Simulation summary

1. La5Ge3C (P63/mcm), (21-30) surface: r2SCAN electron work function 2.90 eV
2. iridium disulphide (IrS2) (P-1, triclinic): r2SCAN average volume per atom 19.1 Å^3/atom [experimental value: IrS2 (Pnma): volume 16.54 Å³/atom (diffraction)]